[r²SCAN] BiSbO2Se in Cmmm, -0.75% biaxial strain in the (001) plane: unit cell dimension a = 5.364 Å, b lattice parameter = 12.07 Å, c = 5.457 Å, crystal density = 8.306 g/cm^3, mean nearest-neighbour distance = 2.430 Å, d_min(Bi–first shell) = 2.360 Å
[HSE06@PBE] RbYS2 in No. 166, +2.4% shear strain between [11-20] and [0001]: theoretical smallest valence-to-conduction band gap at the same k-point = 4.072 eV
[MACE-MPA-0 (machine-learned potential)] Fe5CoNi2 in No. 139: C11 = 150.9 GPa, C12 = 169.9 GPa, C13 = 128.4 GPa, C33 = 222.5 GPa, C44 = 96.39 GPa
[GGA-PBEsol] Ta3NbO6 in P-1, +2.4% uniaxial strain along [100]: theoretical smallest valence-to-conduction band gap at the same k-point = 0.521 eV
[r²SCAN] palmierite-type strontium orthovanadate, -0.75% uniaxial strain along [1-100] (remark: doubtful): hole effective mass (harmonic mean over directions) = 2.131 m_0
[CAM-B3LYP] Cu2AlInO4 in R-3m: C33 = 467.9 GPa, C44 = 27.83 GPa, Poisson's ratio from the Hill-averaged bulk and shear moduli = 0.349, polycrystalline longitudinal sound velocity = 6.256 km s⁻¹, transverse sound velocity v_t of the polycrystalline aggregate = 3.010 km s⁻¹, Debye temperature from elastic constants = 441.5 K
[HSE] CoZn13 in No. 12: theoretical energy gap = 0.00 eV
[mBEEF] Cr3Fe5 in No. 65, -2% biaxial strain in the (001) plane (remark: doubtful): D(E) averaged from about 0.2 eV below to about 0.2 eV above E_F = 0.830 states/eV per atom, DOS spin polarization near E_F = -33.24 %, largest local magnetic moment (spin contribution) = 2.209 μB
[r²SCAN] U2Co3Al in No. 194: D(E) averaged from about 0.4 eV below to about 0.4 eV above E_F = 1.363 states/eV per atom
[HSE12] Ti5Cu6Al in No. 71: D(E) averaged from about 0.4 eV below to about 0.4 eV above E_F = 0.387 states/eV per atom, DOS spin polarization near E_F = -11.36 %, largest local magnetic moment (spin contribution) = 1.160 μB
[HSE] Ag2GeS3 in No. 36: mean atomic volume = 22.6 Å^3/atom; vs measured: volume 22.06 Å³/atom (diffraction)
[PBEsol+DMFT] ordered MgZr0.5Ti0.5O3 in No. 146, +2% biaxial strain in the (11-20) plane: highest long-lived on-site d-electron moment in the paramagnetic (PM) phase = 0.000 μB, maximum short-time (τ = 0) d-shell moment = 1.158 μB